Calculations on Cd1 Mg2 S3 Se1 Zn1 [Cm, No. 8] with DFT-PBEsol yield a bulk modulus K of 59 GPa.
With hybrid DFT (HSE06), we obtain for Rh1 Sn1 Sr1 [P4/nmm, No. 129] (+3% [110] uniaxial strain) a density of states N(E) averaged over approximately EF ± 0.2 eV of 0.673 states/eV per atom, a strain energy of 7.354 meV atom⁻¹ and a uniaxial tensile stress (negative in compression) of 1.979 GPa.
With BEEF-vdW, we obtain for Y4HfZrZn6 [C2/m] an E_form of -0.28 eV per atom.
Calculations on O1 S1 Sb2 Se1 [P1, No. 1] with MS1 yield an average electron effective mass of 0.32 m_e.
With DFT (r2SCAN), we obtain for O1 Ti4 [Pm-3m, No. 221] a lowest zone-center optical phonon frequency (negative if imaginary) of 192.1 cm^-1.
With hybrid DFT (HSE06), we obtain for Ge1 Ni1 Pd1 [P4/nmm, No. 129] (-0.75% biaxial strain parallel to (110)) a lowest zone-center optical phonon frequency (negative if imaginary) of 105.0 cm^-1.
With DFT-PBEsol, we obtain for orthorhombic WO3 [Pbcn, No. 60] (external pressure of 6 GPa) (remark: without LO-TO splitting) a highest optical phonon frequency at Γ of 1068 cm^-1.
Calculations on As3 Ga5 N2 [R3m, No. 160] (external pressure of 6 GPa) with DFT (r2SCAN) (remark: without LO-TO splitting) yield a highest optical phonon frequency at Γ of 649 cm^-1.
Calculations on Al3 Ni1 Pt1 Ru1 [P4mm, No. 99] with HSE03 yield a density of states N(E) averaged over approximately EF ± 0.2 eV of 0.227 states/eV per atom.
Calculations on Ag1 Cs1 F6 Se1 [P312, No. 149] with DFT-PBEsol (remark: doubtful) yield an average electron effective mass of 1.52 m_e.
With hybrid DFT (HSE06), we obtain for Ba1 La1 Te2 [R-3m, No. 166] a density of states N(E) averaged over approximately EF ± 0.2 eV of 0.419 states/eV per atom, a mean Fermi velocity ⟨vF⟩ of 6.122 10⁵ m/s, a Voigt–Reuss–Hill shear modulus of 23.49 GPa, a Young's modulus (Voigt–Reuss–Hill average) of 59.65 GPa, an elastic constant C11 of 72.47 GPa and an elastic constant C12 of 21.51 GPa.
With DFT-PBEsol, we obtain for TiV6Ga [Amm2] an E_form of -0.10 eV per atom.
With DFT (LDA), we obtain for Ca4CuZn [P4/mmm] an E_form of -0.09 eV per atom.
With DFT (r2SCAN), we obtain for Ba2 La1 O6 Zr1 [C2/m, No. 12] (external pressure of 4 GPa) a density of states N(E) averaged over approximately EF ± 0.2 eV of 0.929 states/eV per atom.
With hybrid DFT (HSE06), we obtain for Ni3 Sc2 Y1 [P4/mmm, No. 123] a calculated energy gap of 0.00 eV.
With DFT (LDA), we obtain for Ca1 O3 Ti1 [R-3, No. 148] (remark: doubtful: it includes the strain energy of another functional's geometry) an E_form of -3.53 eV per atom. Experiment gives Ca1 O3 Ti1 (Pnma) a formation enthalpy of -1661 kJ/mol, or -3.442 eV/atom (298 K, Kubaschewski's thermochemical tables).
Calculations on Ba1 Bi2 O2 Sr1 Te3 [Cm, No. 8] with HSE12s (remark: doubtful) yield an average electron effective mass of 0.37 m_e.
Calculations on Na2YBiTe3Se [Pm] with mTASK yield a hole effective mass (harmonic mean over directions) of 0.735 m_e.
Calculations on Ta1 Ti1 W2 [F-43m, No. 216] with BEEF-vdW (remark: without LO-TO splitting) yield a highest optical phonon frequency at Γ of 260 cm^-1.
Calculations on Al4S2Te3Se [P1] with DFT (r2SCAN) yield a V/N of 28.4 Å3/atom.
With DFT-PBEsol, we obtain for O1 Si1 Sr3 [Imma, No. 74] a Voigt–Reuss–Hill shear modulus of 23.35 GPa, a Young's modulus (Voigt–Reuss–Hill average) of 60.80 GPa, a polycrystalline Poisson's ratio ν (Hill average) of 0.302, a longitudinal acoustic velocity (polycrystalline average) of 4.491 km s⁻¹, a polycrystalline shear wave velocity of 2.391 km s⁻¹ and a Debye temperature from elastic wave velocities of 272.1 K.
Calculations on Ag1 Al1 Ba1 Ge2 [I-4m2, No. 119] with hybrid DFT (HSE06) yield a calculated energy gap of 0.00 eV.
Calculations on Hf1 In1 Pd2 [P4/mmm, No. 123] with MACE-MPA-0 (machine-learned potential) yield a lowest zone-center optical phonon frequency (negative if imaginary) of 71.89 cm^-1.
Calculations on tetragonal BaO2 (+3.6% [001]/[110] shear strain) with PBEsol0 yield a calculated energy gap of 4.44 eV.